Simulation summary

Task: estimate the r²SCAN result for NbMnGa (space group I4mm) (using the VMnGa cell parameters).
Answer: electronic density of states near the Fermi level (within about 0.2 eV) 0.866 states/eV per atom and average electron speed at the Fermi level 2.573 10⁵ m/s

Q: What does LDA give for TiBrI2 (space group Ama2) (under uniaxial strain of +2% in the [010] direction) (remark: doubtful: the k-mesh, or the interpolation on it, may be too coarse)?
A: The electronic density of states near the Fermi level (within about 0.2 eV) is 1.159 states/eV per atom, the spin polarization near E_F is 83.36 % and the largest atomic spin magnetic moment is 0.525 μB.

Q: What does optB86b-vdW give for Nb2VC (space group P63/mmc)?
A: The electronic density of states near the Fermi level (within about 0.2 eV) is 0.929 states/eV per atom, the spin polarization near E_F is 9.04 % and the largest atomic spin magnetic moment is 1.336 μB.

Task: estimate the PBEsol result for Ti3Co7 (space group C2/m) (under an applied pressure of 5 GPa).
Answer: electronic density of states near the Fermi level (within about 0.2 eV) 1.063 states/eV per atom

Q: What does MS2 give for LaFeCN (space group P4/nmm) (under an applied pressure of 10 GPa)?
A: The electronic density of states near the Fermi level (within about 0.2 eV) is 0.376 states/eV per atom.

Q: What does PBEsol give for GaIn3N2Sb2 (space group Pm) (uniaxial ε_[001] = +2.4%, ε_⊥ = 0) (remark: doubtful: the average over energy may be far from the value at the Fermi level itself, and can even change the other way)?
A: The electronic density of states near the Fermi level (within about 0.2 eV) is 0.319 states/eV per atom.

Task: estimate the r²SCAN result for MgVN2 (space group P63/mmc) (using the MgMoN2 cell parameters).
Answer: electronic density of states near the Fermi level (within about 0.2 eV) 0.167 states/eV per atom, spin polarization near E_F -72.45 % and largest atomic spin magnetic moment 0.983 μB

Q: What does PBEsol give for PdCu2F5 (space group C2/m) (using the PdAg2F5 cell parameters) (remark: doubtful: the average over energy may be far from the value at the Fermi level itself, and can even change the other way)?
A: The electronic density of states near the Fermi level (within about 0.2 eV) is 0.472 states/eV per atom.

Task: estimate the r²SCAN result for UCuAs2 (space group P4/nmm) ((001) plane strained biaxially by +1.5%, remaining dimensions unchanged).
Answer: electronic density of states near the Fermi level (within about 0.2 eV) 0.712 states/eV per atom, spin polarization near E_F 81.05 %, strain energy E_s 6.569 meV per atom and half-trace of the in-plane stress tensor (compression negative) 3.510 GPa

Task: estimate the LAK result for InSn3 (space group I-42d) (remark: doubtful: the k-mesh, or the interpolation on it, may be too coarse).
Answer: electronic density of states near the Fermi level (within about 0.2 eV) 0.386 states/eV per atom

Q: What does vdW-DF3-opt2 give for YHfGe (space group I4/mmm)?
A: The electronic density of states near the Fermi level (within about 0.2 eV) is 1.365 states/eV per atom.

Q: What does HSE06 give for Nb6FeBi2 (space group P-62m) (-3% biaxial strain in the (11-20) plane)?
A: The electronic density of states near the Fermi level (within about 0.2 eV) is 0.539 states/eV per atom.

Q: What does r²SCAN give for CaCu2Sn2 (space group Cmcm)?
A: The electronic density of states near the Fermi level (within about 0.2 eV) is 0.325 states/eV per atom and the energy relative to the C2/m phase is 38.50 meV per atom.

Task: estimate the r²SCAN result for YTe (yttrium monotelluride) (space group P63/mmc) (using the ScTe cell parameters) (remark: doubtful).
Answer: electronic density of states near the Fermi level (within about 0.2 eV) 0.365 states/eV per atom

Task: estimate the v2-sregTM result for NdAuAl (space group P-62m) (remark: doubtful).
Answer: electronic density of states near the Fermi level (within about 0.2 eV) 1.123 states/eV per atom

Q: What does HSE06 give for FeCuSe3 (space group R-3)?
A: The electronic density of states near the Fermi level (within about 0.2 eV) is 0.444 states/eV per atom and the largest atomic spin magnetic moment is 3.145 μB.

Task: estimate the HISS result for Hf5W2 (space group R-3m) (remark: doubtful: the cells may differ in a second way, such as a distortion that only some of them made, so their differences needn't come from the stated change).
Answer: electronic density of states near the Fermi level (within about 0.2 eV) 0.490 states/eV per atom

Q: What does PBEsol+SOC give for Sc4FeCo (space group P4/mmm)?
A: The electronic density of states near the Fermi level (within about 0.2 eV) is 0.700 states/eV per atom, the largest atomic spin magnetic moment is 0.662 μB and the largest absolute orbital contribution to an atom's magnetic moment is 0.031 μB.

Task: estimate the LAK result for hexagonal vanadium diboride.
Answer: electronic density of states near the Fermi level (within about 0.2 eV) 0.388 states/eV per atom and average electron speed at the Fermi level 5.079 10⁵ m/s

Q: What does r²SCAN+rVV10 give for CoNiAl2 (space group P4/mmm)?
A: The electronic density of states near the Fermi level (within about 0.2 eV) is 0.537 states/eV per atom and the average electron speed at the Fermi level is 3.671 10⁵ m/s.

Task: estimate the r²SCAN+D3(BJ) result for NbMoS4 (space group R3m) (applied [11-20]–[1-100] shear of +3%).
Answer: electronic density of states near the Fermi level (within about 0.2 eV) 0.436 states/eV per atom, strain energy E_s 3.696 meV per atom and shearing stress (τ) 2.145 GPa

Task: estimate the LDA result for TiIn2AlO6 (space group R3) (under biaxial strain of -1% in the (0001) plane).
Answer: electronic density of states near the Fermi level (within about 0.2 eV) 0.509 states/eV per atom, spin polarization near E_F 90.99 % and largest atomic spin magnetic moment 0.685 μB

Task: estimate the r²SCAN result for Hf4PtPd (space group P4/mmm) (+0.75% biaxial strain in the (001) plane).
Answer: electronic density of states near the Fermi level (within about 0.2 eV) 0.520 states/eV per atom, strain energy E_s 1.272 meV per atom and half-trace of the in-plane stress tensor (compression negative) 1.429 GPa

Q: What does PBEsol give for Ca2TaTiO6 (space group R3) (using the Ca2TaPbO6 cell parameters) (remark: doubtful: the average over energy may be far from the value at the Fermi level itself, and can even change the other way)?
A: The electronic density of states near the Fermi level (within about 0.2 eV) is 0.396 states/eV per atom.

Task: estimate the PBEsol result for EuZnGa2 (space group Cmcm).
Answer: electronic density of states near the Fermi level (within about 0.2 eV) 0.996 states/eV per atom, spin polarization near E_F 65.93 % and largest atomic spin magnetic moment 6.522 μB

Q: What does r²SCAN give for CrV2NbN4 (space group I-4m2)?
A: The electronic density of states near the Fermi level (within about 0.2 eV) is 0.641 states/eV per atom, the spin polarization near E_F is 63.94 % and the largest atomic spin magnetic moment is 2.878 μB.

Q: What does PBEsol give for BaPd2Si2 (space group P4/nmm)?
A: The electronic density of states near the Fermi level (within about 0.2 eV) is 0.554 states/eV per atom, the Voigt–Reuss–Hill shear modulus is 33.71 GPa, the E_VRH is 88.82 GPa, the single-crystal elastic constant C11 is 153.8 GPa, the single-crystal elastic constant C12 is 44.29 GPa and the single-crystal elastic constant C13 is 67.19 GPa.

Task: estimate the LDA result for V2Cu5Pd (space group P-4m2).
Answer: electronic density of states near the Fermi level (within about 0.2 eV) 1.023 states/eV per atom

Q: What does HSE06 give for La4As2SbBi (space group P2/m) (under uniaxial strain of -1.2% in the [100] direction)?
A: The electronic density of states near the Fermi level (within about 0.2 eV) is 0.067 states/eV per atom.

Task: estimate the revTPSS result for NbMoIr6 (space group P-6m2) (under uniaxial strain of +1.6% in the [1-100] direction) (remark: doubtful: the average over energy may be far from the value at the Fermi level itself, and can even change the other way).
Answer: electronic density of states near the Fermi level (within about 0.2 eV) 0.491 states/eV per atom

Q: What does WC give for cubic perovskite strontium ferrate(IV) (under biaxial strain of +2% in the (001) plane)?
A: The electronic density of states near the Fermi level (within about 0.2 eV) is 0.216 states/eV per atom, the spin polarization near E_F is -21.68 % and the largest atomic spin magnetic moment is 2.930 μB.
In the lab, unstrained SrFeO3 (cubic perovskite, Pm-3m) shows an ordered moment of 2.96 μB (single crystal, for Fe, 2 K, single-crystal neutron diffraction).

Task: estimate the HSE06 result for CaGdSeS (space group P4mm) (remark: not the ground state).
Answer: electronic density of states near the Fermi level (within about 0.2 eV) 0.249 states/eV per atom, spin polarization near E_F 9.26 % and largest atomic spin magnetic moment 7.111 μB